According to WC, monoclinic AgBTe<sub>2</sub> (space group Cc) (under 4 GPa pressure) has a mean atomic volume of 21.9 Å³ per atom. At the MACE-MPA-0 (machine-learned potential) level, trigonal KLiCdO<sub>2</sub> (space group P3m1) shows a mean atomic volume of 15.2 Å³ per atom. According to DFT-PBEsol, CsScO2 (space group R-3m) has a mean atomic volume of 15.8 Å³ per atom. At the PET-MAD-S 1.6 (machine-learned potential) level, wurtzite cadmium selenide (under 1 GPa pressure) shows a mean atomic volume of 28.3 Å³ per atom. Experimentally, CdSe (P63mc) at ambient pressure has a volume of 28.05 Å³/atom (diffraction). According to hybrid DFT (HSE06), cubic indium nitride (space group F-43m) (+1.6% equibiaxial strain in (001)) has a mean atomic volume of 15.7 Å³ per atom. When unstrained InN (P63mc) is measured, the volume is 15.39 Å³/atom (diffraction). At the DFT-PBEsol level, tetragonal KMgP (space group P4/nmm) shows a mean atomic volume of 24.5 Å³ per atom. According to DFT (LDA), orthorhombic InGaSSe (space group Pmn2<sub>1</sub>) has a mean atomic volume of 21.9 Å³ per atom. At the MACE-MPA-0 (machine-learned potential) level, tetragonal Mn<sub>2</sub>FeZn (space group P4/mmm) shows a mean atomic volume of 12.6 Å³ per atom. According to HSE06+D3(BJ), orthorhombic arsenic trifluoride (space group Pna2<sub>1</sub>) has a mean atomic volume of 16.4 Å³ per atom. According to DFT-PBEsol, rhombohedral CaIn<sub>2</sub>TiO<sub>6</sub> (space group R3) (under 9 GPa pressure) has a mean atomic volume of 11.7 Å³ per atom. According to PET-OMAD-S (machine-learned potential), orthorhombic Cu2GeSe3 (space group Imm2) has a mean atomic volume of 21.1 Å³ per atom. Experiment gives Cu2GeSe3 (Cc) a volume of 21.48 Å³/atom (293 K, diffraction). According to DFT-PBEsol, rhombohedral magnesium germanium nitride (space group R-3m) (+0.5% [11-20] uniaxial strain) has a mean atomic volume of 9.5 Å³ per atom.